According to r²SCAN, orthorhombic Tl2HgS2 (space group Pnnm, no. 58) has a V/N of 31 Å^3/atom. At the r2SCAN+rVV10 level, orthorhombic MgB7 (space group Imma, no. 74) shows a V/N of 8 Å^3/atom. Experimentally, it has a volume of 7.95 Å³/atom (293 K, diffraction). According to HSE, antifluorite Mg2Ge has a V/N of 22 Å^3/atom. At the r²SCAN level, orthorhombic Mo3SiC (space group Cmcm, no. 63) shows a V/N of 13 Å^3/atom.